Computed values

## Y3Sc2InN6 [Cmmm]
DFT (PBEsol) results
calculated energy band gap: 0.35 eV

## MnTe [#36]
PBEsol+SOC results
calculated energy band gap: 1.12 eV
experiment: MnTe (P63/mmc): band gap 1.27 eV